Formula  Symmetry  System  measured  Theory  Remark  Result
orthorhombic CuCoSi$_2$  Pmn2$_1$  -  -  GGA-PBEsol  -  average DOS within approximately ±0.2 eV of the Fermi level 0.359 states/eV per atom
antifluorite SnMg$_2$  -  at a pressure of 6 GPa  SnMg2 (Fm-3m) at ambient pressure: volume 25.80 Å³/atom (diffraction)  PBE+D3(BJ)  -  average volume per atom 22.6 Å3/atom
Al4PAs2Sb  Pmm2  +0.5% uniaxial strain along [001]  -  MACE-MPA-0 (machine-learned potential)  -  strain energy 0.114 meV atom⁻¹; uniaxial stress σ (positive in tension) 0.308 GPa
trigonal ordered In$_{0.75}$Ga$_{0.25}$N  P3m1  under biaxial strain of +1% in the (0001) plane  -  HSE  -  calculated band gap 1.00 eV
cubic Ti$_2$EuSrO$_6$  Fm$\bar{3}$m  at a pressure of 9 GPa  -  GGA-PBEsol  -  lattice parameter a 7.663 Å; D$_{calc}$ 6.368 g/cm^3; mean NN distance 2.074 Å; minimum first-shell distance around O 1.916 Å; longest O–X distance (X = first-shell neighbor) 1.916 Å; relative volume variation -4.229 %
orthorhombic NiCoGeSi  Pmn2$_1$  -2.25% axial strain in the [100] direction  -  CHGNet 0.3.0 (machine-learned potential)  -  average volume per atom 12.7 Å3/atom
trigonal CuCo$_5$  P$\bar{3}$m1  -  -  GGA-PBE  -  E$_{form}$ 0.05 eV atom⁻¹
Ta4W4SiCN4  C222  -  -  GGA-PBE  doubtful: it includes the strain energy of another functional's geometry  E$_{form}$ -0.09 eV atom⁻¹
rock-salt YAs  Fm-3m  at 4.5 GPa  YAs (Fm-3m) at ambient pressure: volume 24.21 Å³/atom (diffraction)  r²SCAN  -  average volume per atom 23.5 Å3/atom
cubic perovskite SrNbO3  Pm-3m  -1.5% uniaxial strain along [110], other dimensions held  -  GGA-PBE  -  mean NN distance 2.182 Å; minimum first-shell distance around O 2.016 Å; longest O–X distance (X = first-shell neighbor) 2.031 Å
tetragonal ZnHgBa$_2$O$_4$  P4/mmm  -  -  PET-OMat-S (machine-learned potential)  -  elastic modulus C$_{44}$ 10.57 GPa
Li8Se3O  Pm-3m  -  -  r²SCAN  doubtful  harmonic mean of the directional hole effective masses 0.897 m_e